## sodium plumbite (I4/mmm, tetragonal), in the unit cell of Na<sub>2</sub>HgO<sub>2</sub>
DFT-PBE results
density of states within about 0.2 eV of the Fermi energy: 0.292 states/eV per atom

## rock-salt ScAs (Fm-3m)
WC results
density of states within about 0.2 eV of the Fermi energy: 0.136 states/eV per atom
Drude plasma energy ħω_p averaged over directions: 3.115 eV
(ρλ)_avg over directions: 37.38 10⁻¹⁶ Ω m²

## CrB-type nickel monoboride, -1.6% (100) biaxial strain
WC results
density of states within about 0.2 eV of the Fermi energy: 0.290 states/eV per atom
Fermi-surface average of v<sub>F</sub>: 4.423 10⁵ m/s

## VNbCB (P3m1, trigonal), in the unit cell of VNbCN
DFT-r2SCAN results
density of states within about 0.2 eV of the Fermi energy: 0.458 states/eV per atom
Fermi-surface average of v<sub>F</sub>: 4.320 10⁵ m/s
Drude plasma energy ħω_p averaged over directions: 4.928 eV
ω<sub>p</sub> (basal plane): 5.226 eV
unscreened plasma frequency along c: 4.271 eV
(ρλ)_avg over directions: 9.616 10⁻¹⁶ Ω m²

## Hf2WCN2 (P3m1)
DFT-PBEsol results
density of states within about 0.2 eV of the Fermi energy: 0.499 states/eV per atom
Voigt–Reuss–Hill shear modulus: 182.8 GPa
E<sub>Hill</sub>: 453.6 GPa
C11: 543.0 GPa
C12: 174.0 GPa
C13: 108.2 GPa

## HfNb<sub>2</sub>CN<sub>2</sub> (P-3m1, trigonal)
PW91 results
density of states within about 0.2 eV of the Fermi energy: 0.385 states/eV per atom

## WTaCuAl5 (P4/mmm)
DFT-r2SCAN results
density of states within about 0.2 eV of the Fermi energy: 0.356 states/eV per atom
Voigt–Reuss–Hill shear modulus: 100.4 GPa
E<sub>Hill</sub>: 248.0 GPa
C11: 242.1 GPa
C12: 155.1 GPa
C13: 75.10 GPa

## LaRu<sub>2</sub>Si<sub>2</sub> (I4/mmm, tetragonal)
PW91 results
density of states within about 0.2 eV of the Fermi energy: 0.444 states/eV per atom

## hcp hafnium
DFT (LDA) results
density of states within about 0.2 eV of the Fermi energy: 0.834 states/eV per atom
Fermi-surface average of v<sub>F</sub>: 3.813 10⁵ m/s

## RuCu<sub>2</sub>Al<sub>3</sub> (P4/mmm, tetragonal)
DFT (LDA) results
density of states within about 0.2 eV of the Fermi energy: 0.204 states/eV per atom

## rock salt scandium phosphide, at 8 GPa
PW91 results
density of states within about 0.2 eV of the Fermi energy: 0.128 states/eV per atom

## yttrium hexaboride (Pm-3m, cubic)
DFT-r2SCAN results
density of states within about 0.2 eV of the Fermi energy: 0.117 states/eV per atom

## γ-titanium aluminide, +3% (001) biaxial strain
DFT-PBE results
density of states within about 0.2 eV of the Fermi energy: 0.922 states/eV per atom
Fermi-surface average of v<sub>F</sub>: 3.629 10⁵ m/s

## Ta<sub>2</sub>NbN<sub>3</sub> (P-6, hexagonal)
rVV10 results
remark: doubtful
density of states within about 0.2 eV of the Fermi energy: 0.110 states/eV per atom

## YTiGa (P4/nmm, tetragonal)
WC results
density of states within about 0.2 eV of the Fermi energy: 1.236 states/eV per atom

## Cd3SnSe4 (P4/mmm)
PBE+SOC results
density of states within about 0.2 eV of the Fermi energy: 0.157 states/eV per atom

## rock salt titanium carbide, under biaxial strain of +1.6% in the (001) plane, other dimensions fixed
DFT-PBE results
density of states within about 0.2 eV of the Fermi energy: 0.150 states/eV per atom
Fermi-surface average of v<sub>F</sub>: 5.687 10⁵ m/s

## PtCu<sub>2</sub>Al (Fm-3m, cubic)
r²SCAN+rVV10 results
density of states within about 0.2 eV of the Fermi energy: 0.302 states/eV per atom
Fermi-surface average of v<sub>F</sub>: 10.81 10⁵ m/s

## YGa2 (P6/mmm)
optB86b-vdW results
density of states within about 0.2 eV of the Fermi energy: 0.409 states/eV per atom
Fermi-surface average of v<sub>F</sub>: 6.386 10⁵ m/s

## TaMoN2 (P-6m2)
DFT-PBEsol results
density of states within about 0.2 eV of the Fermi energy: 0.438 states/eV per atom
Fermi-surface average of v<sub>F</sub>: 4.963 10⁵ m/s
Voigt–Reuss–Hill shear modulus: 197.7 GPa
E<sub>Hill</sub>: 502.5 GPa
C11: 635.1 GPa
C12: 190.9 GPa

## L12 TaCo3 (Pm-3m)
DFT-r2SCAN results
density of states within about 0.2 eV of the Fermi energy: 0.686 states/eV per atom
Fermi-surface average of v<sub>F</sub>: 3.022 10⁵ m/s
Drude plasma energy ħω_p averaged over directions: 4.404 eV
(ρλ)_avg over directions: 10.93 10⁻¹⁶ Ω m²

## VC2 (P6/mmm), on the lattice of VB2
PW91 results
density of states within about 0.2 eV of the Fermi energy: 0.683 states/eV per atom
Fermi-surface average of v<sub>F</sub>: 5.442 10⁵ m/s
maximum site-projected spin moment: 0.000 Bohr magnetons

## NbRu2Al (Fm-3m), at 12 GPa
DFT (LDA) results
density of states within about 0.2 eV of the Fermi energy: 0.097 states/eV per atom

## aluminum (Fm-3m, cubic)
DFT-PBE results
density of states within about 0.2 eV of the Fermi energy: 0.394 states/eV per atom
Fermi-surface average of v<sub>F</sub>: 15.04 10⁵ m/s

## HfNbN (P3m1, trigonal), in the unit cell of HfMoN
DFT-r2SCAN results
density of states within about 0.2 eV of the Fermi energy: 0.218 states/eV per atom
Fermi-surface average of v<sub>F</sub>: 4.200 10⁵ m/s
Drude plasma energy ħω_p averaged over directions: 2.996 eV
ω<sub>p</sub> (basal plane): 2.861 eV
unscreened plasma frequency along c: 3.249 eV
(ρλ)_avg over directions: 27.38 10⁻¹⁶ Ω m²

## indium monotelluride-II, at 3 GPa
WC+SOC results
density of states within about 0.2 eV of the Fermi energy: 0.438 states/eV per atom
Fermi-surface average of v<sub>F</sub>: 10.50 10⁵ m/s

## InAlNSb (R3m, rhombohedral), in the unit cell of InGaNSb
DFT-PBEsol results
density of states within about 0.2 eV of the Fermi energy: 0.242 states/eV per atom
Drude plasma energy ħω_p averaged over directions: 3.086 eV
ω<sub>p</sub> (basal plane): 3.449 eV
unscreened plasma frequency along c: 2.187 eV
(ρλ)_avg over directions: 33.16 10⁻¹⁶ Ω m²
in-plane ρ<sub>0</sub> × λ (⊥ c): 27.40 10⁻¹⁶ Ω m²

## Hf<sub>2</sub>CO (P-3m1, trigonal)
DFT-PBEsol results
density of states within about 0.2 eV of the Fermi energy: 0.242 states/eV per atom
Fermi-surface average of v<sub>F</sub>: 4.107 10⁵ m/s
Voigt–Reuss–Hill shear modulus: 130.4 GPa
E<sub>Hill</sub>: 327.3 GPa
C11: 454.3 GPa
C12: 114.4 GPa

## rock-salt TaC (Fm-3m), at 10 GPa
DFT-r2SCAN results
density of states within about 0.2 eV of the Fermi energy: 0.293 states/eV per atom
Fermi-surface average of v<sub>F</sub>: 10.22 10⁵ m/s
Drude plasma energy ħω_p averaged over directions: 8.602 eV
(ρλ)_avg over directions: 6.877 10⁻¹⁶ Ω m²
experimental value: TaC (Fm-3m) at ambient pressure: plasma energy = 7.9 eV (fit to optical phase data)

## B2 TiTc
DFT-r2SCAN results
density of states within about 0.2 eV of the Fermi energy: 0.806 states/eV per atom
Fermi-surface average of v<sub>F</sub>: 6.052 10⁵ m/s

## MgAgSn (F-43m)
DFT-PBEsol results
density of states within about 0.2 eV of the Fermi energy: 0.349 states/eV per atom
Fermi-surface average of v<sub>F</sub>: 10.03 10⁵ m/s
Voigt–Reuss–Hill shear modulus: 24.53 GPa
E<sub>Hill</sub>: 65.32 GPa
C11: 89.26 GPa
C12: 52.36 GPa

## AgCuSn<sub>2</sub> (P-3m1, trigonal)
DFT-r2SCAN results
density of states within about 0.2 eV of the Fermi energy: 0.338 states/eV per atom
Fermi-surface average of v<sub>F</sub>: 10.57 10⁵ m/s
Voigt–Reuss–Hill shear modulus: 29.47 GPa
E<sub>Hill</sub>: 78.09 GPa
C11: 112.1 GPa
C12: 63.96 GPa